DFT results

* CuTiSiP [P4/nmm, no. 129]: MACE-MPA-0 (machine-learned potential) bulk elastic modulus 120 GPa
* Mg3Zn2S2Te3 [Imm2]: PET-OMat-S (machine-learned potential) bulk elastic modulus 44 GPa
* Ni3Mn [P63/mmc, no. 194]: PBEsol bulk elastic modulus 196 GPa
* WPt7 [Fm-3m]: MACE-MPA-0 (machine-learned potential) bulk elastic modulus 275 GPa
* AlCo2Si [Fm-3m, no. 225], FM state: HSEsol bulk elastic modulus 225 GPa
* Al3Ru [P63/mmc, no. 194]: SevenNet-l3i5 (machine-learned potential) bulk elastic modulus 133 GPa
* Mn5P3 [I4/mcm, no. 140]: MACE-MPA-0 (machine-learned potential) bulk elastic modulus 131 GPa
* Ta3VN5 [Cm]: MACE-MPA-0 (machine-learned potential) bulk elastic modulus 230 GPa
* Al4ScN5 [Imm2, no. 44]: PBEsol bulk elastic modulus 187 GPa
* In2Cu2NiAuZr2 [P-4m2, no. 115]: SevenNet-l3i5 (machine-learned potential) bulk elastic modulus 111 GPa
* PbGa4Ca5 [P4/mmm, no. 123]: PET-OMat-S (machine-learned potential) (remark: doubtful: it relaxed to a cell whose proportions differ from the given one's by over 8%) bulk elastic modulus 36 GPa
* MnMg6As2 [P3, no. 143]: MACE-MPA-0 (machine-learned potential) bulk elastic modulus 46 GPa
* tantalum monophosphide (TaP) [Fm-3m, no. 225]: optB88-vdW bulk elastic modulus 181 GPa [observed: TaP (I41md): bulk modulus = 225 GPa (synchrotron XRD in a diamond anvil cell)]
* Al9Cu4Co2 [P-3m1, no. 164]: SevenNet-0 (machine-learned potential) bulk elastic modulus 119 GPa
* Pt4MgEu3 [P4/mmm, no. 123]: PET-OMat-S (machine-learned potential) bulk elastic modulus 80 GPa
* zirconium(IV) selenide (ZrSe2) [R-3m, no. 166]: HSE06+D3 bulk elastic modulus 26 GPa
* Zn3RuY3Ge2 [P-62m, no. 189]: PET-MAD-S 1.6 (machine-learned potential) bulk elastic modulus 80 GPa
* strontium thioindate (SrIn2S4) [I422, no. 97]: HSE06 bulk elastic modulus 31 GPa
* COTe [R3m, no. 160]: r2SCAN+D3(BJ) bulk elastic modulus 6 GPa
* Y4AsSb3 [Cmmm]: MACE-MPA-0 (machine-learned potential) bulk elastic modulus 61 GPa
* Sn2Sc2O7 [Fd-3m, no. 227]: SevenNet-l3i5 (machine-learned potential) bulk elastic modulus 169 GPa
* AlInPSb [P3m1, no. 156], at the lattice parameters of InGaPSb: PBEsol bulk elastic modulus 62 GPa
* BaSrTl2I6 [R3]: PBEsol bulk elastic modulus 15 GPa
* AlPt [R-3m, no. 166]: SevenNet-l3i5 (machine-learned potential) bulk elastic modulus 167 GPa
* ScKFr2Cl6 [Fm-3m, no. 225]: PBEsol bulk elastic modulus 20 GPa
* Mg3WO6 [R3]: MACE-MPA-0 (machine-learned potential) bulk elastic modulus 140 GPa
* MgHg2SSe2 [Cmc21]: r2SCAN bulk elastic modulus 52 GPa
* Bi2Se2Te [R3m]: r2SCAN+D3(BJ) bulk elastic modulus 33 GPa
* NiCoRuV [Pmmm, no. 47]: PET-OMat-S (machine-learned potential) bulk elastic modulus 226 GPa
* Sc3Te2S2 [C2/m, no. 12]: MACE-MPA-0 (machine-learned potential) bulk elastic modulus 50 GPa
* Ca5BaO6 [C2/m, no. 12]: MACE-MPA-0 (machine-learned potential) bulk elastic modulus 93 GPa
* Pd3P2O8 [P-1, no. 2]: HSE06 bulk elastic modulus 58 GPa